Calculations on CsRbNa2Ti2O6 (Amm2) (ε = +3.6% along [100], all other strain components zero) with DFT (PBEsol) (remark: without LO-TO splitting) yield a highest-frequency Γ mode without LO–TO splitting of 797 cm-1.
Calculations on Ba2LaNbO6 (I4/m) (+0.8% uniaxial strain along [100]) with HSE06 hybrid DFT (remark: without LO-TO splitting) yield a highest-frequency Γ mode without LO–TO splitting of 782 cm-1.
With DFT (PBEsol), we obtain for Ti2TaAl3 (P2/m) (remark: without LO-TO splitting) a highest-frequency Γ mode without LO–TO splitting of 331 cm-1.
With HSE06 hybrid DFT, we obtain for ordered CdSe0.2Te0.8 (R3m) (-1% equibiaxial strain in (0001)) (remark: without LO-TO splitting) a highest-frequency Γ mode without LO–TO splitting of 185 cm-1.
With DFT (PBEsol), we obtain for FrBiCl6 (R-3) (remark: without LO-TO splitting) a highest-frequency Γ mode without LO–TO splitting of 272 cm-1.
Calculations on LiScSTe (Cc) with SevenNet-l3i5 (machine-learned potential) (remark: without LO-TO splitting) yield a highest-frequency Γ mode without LO–TO splitting of 320 cm-1.
Calculations on GaAl5SbAs5 (P3m1) (-4.5% biaxial strain in the (0001) plane) with r2SCAN meta-GGA (remark: without LO-TO splitting) yield a highest-frequency Γ mode without LO–TO splitting of 415 cm-1.
With r2SCAN meta-GGA, we obtain for ordered Si0.5Ge0.5 (P6_3mc) (-0.5% equibiaxial strain in (10-10)) (remark: without LO-TO splitting) a highest-frequency Γ mode without LO–TO splitting of 419 cm-1. Experimentally, Si0.5Ge0.5 (diamond-type random alloy, Fd-3m) has a highest zone-centre phonon of 490 cm⁻¹ (film, 300 K, Raman scattering).
With DFT (PBEsol), we obtain for Y2CoPtB (P4/mmm) (+1.5% equibiaxial strain in (110)) (remark: without LO-TO splitting) a highest-frequency Γ mode without LO–TO splitting of 722 cm-1.
Calculations on Cd2AgSn (F-43m) with PET-OMAD-S (machine-learned potential) (remark: without LO-TO splitting) yield a highest-frequency Γ mode without LO–TO splitting of 105 cm-1.
With PET-MAD-S 1.6 (machine-learned potential), we obtain for Mg3VRh4 (R-3m) (remark: without LO-TO splitting) a highest-frequency Γ mode without LO–TO splitting of 326 cm-1.
With r2SCAN meta-GGA, we obtain for CdBeSSe (Pmn2_1) (remark: without LO-TO splitting) a highest-frequency Γ mode without LO–TO splitting of 566 cm-1.
Calculations on CsK3Zn2Se4 (Cm) with DFT (PBEsol) (remark: without LO-TO splitting) yield a highest-frequency Γ mode without LO–TO splitting of 222 cm-1.
Calculations on Ga3AlP3Sb (Amm2) with PET-OMAD-S (machine-learned potential) (remark: without LO-TO splitting) yield a highest-frequency Γ mode without LO–TO splitting of 437 cm-1.
With HSE06 hybrid DFT, we obtain for Cs2KAuF6 (Fm-3m) (remark: doubtful: the cells may be in different spin or electronic states, so their differences needn't come from the stated change; without LO-TO splitting) a highest-frequency Γ mode without LO–TO splitting of 464 cm-1.
With r2SCAN meta-GGA, we obtain for BaCuAlSi2 (I-4m2) (under uniaxial strain of +1.6% in the [001] direction) (remark: without LO-TO splitting) a highest-frequency Γ mode without LO–TO splitting of 342 cm-1.